formula; symmetry; system; method; remark; result; measured
Ca4Al2Si2O11; R-3c; -; HSE06; -; computed least direct gap 6.66 eV; -
La6MoO12; R-3; -; the Bethe-Salpeter equation for an X-ray absorption spectrum (on r2SCAN's bands); at one of O's 2 sites; cross-section at the first peak of the O K edge by the Bethe-Salpeter equation 1.79 Mb; -
LaSnO (101) surface; P4/nmm; -; r2SCAN+rVV10; -; work function 3.34 eV; -
MgSnAsP; I212121; -; Boltzmann equation in r2SCAN; -; "share of the lattice thermal conductivity that is tunnelling between modes at 300 K by the Boltzmann equation in r2SCAN 0.58 %; ratio of the best direction's lattice thermal conductivity to the worst's at 300 K by the Boltzmann equation in r2SCAN 1.08; lattice thermal conductivity in its worst direction at 300 K by the Boltzmann equation in r2SCAN 12.81 W/(m K); mean width of the phonons, as a share of their frequency, in r2SCAN at 300 K 0.8 %; mean lattice thermal conductivity at 300 K by the Boltzmann equation in r2SCAN 13.36 W/(m K)"; -
Zr6C2N; P42/mnm; -; r²SCAN; -; formation energy -0.92 eV/atom; -
TiGeO3; R-3; -; HSE06+D3; -; computed band gap 1.93 eV; -
MgGa10O16; R3m; -; r²SCAN; -; lattice thermal conductivity in its best direction at 300 K by the Boltzmann equation in r2SCAN 13.63 W/(m K); -
Tl2Cu2ZrTe4; C2/m; -; r2SCANh; -; magnetic moment 0.00 μB/atom; -
K2Mg2O3; P21/c; -; HSE06; -; computed least direct gap 4.63 eV; -
V2BC; Cmcm; -; PBEsol; -; volume 8.9 Å³/atom; -
ilmenite-type TlSbO3; R-3; -; a photodiode's simulation (drift-diffusion, with HSE06's gap and carriers and r2SCAN+rVV10's spectrum); -; bandwidth-efficiency product 0.00 GHz; -
ErTeI; Pmmn; -; r2SCAN+rVV10; -; "density 6.31 g/cm³; energy above competing phases 4 meV/atom"; -
KAgCd; Imma; -; r²SCAN; -; formation energy -0.03 eV/atom; -
PbZrO4; P21; -; r²SCAN; -; volume 12.7 Å³/atom; -
Zr4N5; C2/m; (001) surface; r²SCAN; -; work function 3.36 eV; -
Mg3HfPt4; Pmma; -; r²SCAN; -; "ratio of the second-greatest to the greatest of the three principal plasma energies 0.97; share of sunlight that a flat surface absorbs 35 %; transmittance of daylight through a film 10 nm thick 24 %; plasmonic quality −ε1/ε2 at 633 nm 0.41; reflectance at 633 nm 63 %; contrast of the reflectance between polarisations at 633 nm 13 points"; -
Ca3Pd4Ge4; Immm; spin-orbit: if heavy; anisotropic Eliashberg theory in r2SCAN; -; superconducting temperature by anisotropic Eliashberg theory in r2SCAN, with any correction for spin-orbit coupling 0.1 K; -
Nb4Re2N; Fd-3m; -; r²SCAN; -; "root-mean-square Fermi velocity 1.98 10⁵ m/s; plasma frequency along a 2.59 eV; plasma frequency along b 2.59 eV; plasma frequency along c 2.59 eV"; -
Y4Al4O11; P1; -; a fit to the RPA's screening (on r2SCAN's bands); -; inverse range of the screening 1.44 Å⁻¹; -
V3GaC; Cmcm; -; r²SCAN; -; magnetic moment 0.00 μB/atom; -
InAsO3; R3m; -; DD-r2SCANH with spin-orbit coupling; -; excess of the least direct gap over the band gap by DD-r2SCANH 0.84 eV; -
ZnIn2Te4; I-4; -; r²SCAN; -; static dielectric constant 11.6; -
BaTa2O6; Cmcm; -; HSE06; -; computed band gap 4.63 eV; BaTa2O6 (orthorhombic): band gap = 4.1 eV
Ti2WPd; Fm-3m; -; r²SCAN; -; magnetic moment 0.00 μB/atom; -
Ba3Si2As4; C2/c; -; HSE06; -; computed band gap 1.33 eV; -
Ca2VCl6; C2/m; temperature: 300, mass of: V, mass: 24.3; Boltzmann equation in r2SCAN+U+rVV10, with V's mass set to 24.3; without scattering by spins; lattice thermal conductivity along c at 300 K by the Boltzmann equation in r2SCAN+U, with one element's mass changed 2.23 W/(m K); -
cinnabar (HgS); -; -; HSE06+D3; with a line 88% as strong at 347 cm⁻¹; frequency of the strongest infrared line in HSE06 110 cm⁻¹; -
Mg4Te3S; Pmm2; -; r2SCAN+rVV10; -; "hydrostatic piezoelectric coefficient 0.1 pC/N; least principal strain coefficient in a field along the polar axis -4.0 pC/N; largest piezoelectric shear coefficient 8.9 pC/N; largest coupling of a shear thickness vibration 2.5 %"; -
thortveitite-type In2Ge2O7; C2/m; -; strained cells' levels (r2SCAN, without spin-orbit coupling); -; electrons' deformation potential 7.2 eV; -
Hf3GaN; Cmcm; -; r²SCAN; -; "resistivity times mean free path 14.9 10⁻¹⁶ Ω m²; resistivity times mean free path, along the best axis 8.2 10⁻¹⁶ Ω m²; resistivity times mean free path, along the worst axis 41.8 10⁻¹⁶ Ω m²; spin polarisation of the current, negative for the minority spin 0.00 %"; -
ZrNi4In; F-43m; -; r²SCAN; -; formation energy -0.38 eV/atom; -
In7Te10; R32; -; r2SCAN+rVV10, at 300 K with vibrations; -; volume at 300 K with vibrations by r2SCAN 36.61 Å³ per atom; volume = 35.52 Å³/atom (diffraction)